Computed values

We ran DFT (r2SCAN) on tetragonal NbRu2Ni (No. 123) and found that its volume is 14 Å^3/atom.

We ran SOGGA on trigonal Ta2Zr2CN (No. 156) and found that its volume is 15 Å^3/atom.

We ran DFT (PBEsol) on tetragonal Nb3Ni2 (No. 139) and found that its volume is 15 Å^3/atom.

We ran DFT (PBEsol) on CdAs2 (I4122) and found that its volume is 25 Å^3/atom.

We ran PET-OMat-S (machine-learned potential) on CsRb4Cl5 (Immm) and found that its volume is 39 Å^3/atom.

We ran OFR2 on NbRhSn (F-43m) and found that its volume is 19 Å^3/atom. In the lab, it shows a volume of 19.21 Å³/atom (diffraction).

When rhombohedral Ba2BiSbO6 is calculated with PET-OMAD-S (machine-learned potential), the volume is 16 Å^3/atom. As measured, it has a volume of 15.66 Å³/atom (diffraction).

We ran hybrid DFT (HSE06) on rhombohedral Pb3Hg2S3Te2 (No. 160) and found that its volume is 27 Å^3/atom.